Calculated properties

Experiment gives InSc3 (P63/mmc) a saturation moment per atom of 0.038 μB (approximate). We ran rVV10 on hexagonal InSc3 and found that its magnetic moment per atom is 0.33 μB per atom.
Measurements on Fe2B (I4/mcm) find a saturation moment per atom of 1.27 μB (0 K, absolute saturation). We ran DFT (r2SCAN) on tetragonal Fe2B (space group I4/mcm) and found that its magnetic moment per atom is 1.56 μB per atom.
As measured, Tb3Fe5O12 (Ia-3d) has a saturation moment per atom of 0.91 μB (garnet, 0 K). We ran HSE06+D3 on cubic terbium iron garnet (Tb3Fe5O12) (space group Ia-3d) (remark: 4f moments left out) and found that its magnetic moment per atom is 0.25 μB per atom.
In the lab, Co (P63/mmc) shows a saturation moment per atom of 1.72 μB (single crystal, Magnetization curves down to 2.4 K). When hcp Co (space group P63/mmc) is calculated with LAK, the magnetic moment per atom is 1.84 μB per atom.
We ran RPBE on orthorhombic rubidium tetrachlorocuprate (Rb2CuCl4) (space group Cmce) and found that its magnetic moment per atom is 0.14 μB per atom.
In experiments on NiMnSb (F-43m), the saturation moment per atom is 1.283 μB. When half-Heusler NiMnSb is calculated with revPBE, the magnetic moment per atom is 1.33 μB per atom.
We ran hybrid DFT (HSE06) on hexagonal palladium silicide and found that its magnetic moment per atom is 0.07 μB per atom.
We ran vdW-DF2 on rhombohedral triniobium octabromide (Nb3Br8) (space group R-3m) (remark: in its own antiferromagnetic order) and found that its magnetic moment per atom is 0.00 μB per atom.
When cubic iron(II) oxide (FeO) (space group Fm-3m) is calculated with revPBE+D3 (remark: in its own antiferromagnetic order), the magnetic moment per atom is 0.00 μB per atom.
We ran BLYP on orthorhombic potassium ferrite (KFeO2) (space group Pbca) (remark: in its own antiferromagnetic order) and found that its magnetic moment per atom is 0.00 μB per atom.
We ran HSEsol on alpha-lithium iridate (remark: in its own antiferromagnetic order) and found that its magnetic moment per atom is 0.00 μB per atom.
When Ba2YCu4O8 (space group Cmmm) is calculated with rev-vdW-DF2, the magnetic moment per atom is 0.00 μB per atom.
We ran rev-vdW-DF2 on L12 Pt3Tm (remark: 4f moments left out) and found that its magnetic moment per atom is 0.00 μB per atom.
Experiment gives PbFe12O19 (P63/mmc) a saturation moment per atom of 0.625 μB (magnetoplumbite, crystal-oriented sample, extrapolated to 0 K and infinite field). We ran RPBE on PbFe12O19 (space group P63/mmc) and found that its magnetic moment per atom is 0.62 μB per atom.
When perovskite rubidium manganese fluoride (space group Pm-3m) is calculated with B3LYP (remark: in its own antiferromagnetic order), the magnetic moment per atom is 0.00 μB per atom.
We ran DFT (r2SCAN) on monoclinic GdNO5H2 (space group P21) (remark: in its own antiferromagnetic order) and found that its magnetic moment per atom is 0.00 μB per atom.